{"formula": "orthorhombic Mn3FeCo2Ni6", "sg": "Pmm2", "xc": "DFT (r2SCAN)", "remark": "doubtful: the cell isn't fully relaxed", "net magnetic moment [μB per atom]": 1.8}
{"formula": "FeCoPdNi", "sg": "P2/m", "case": "+1% biaxial strain in the (001) plane", "xc": "WC", "net magnetic moment [μB per atom]": 1.4, "measured": "unstrained FeCoPdNi (alloy, Fm-3m): saturation moment per atom 1.453 μB (50 K, isothermal magnetization)"}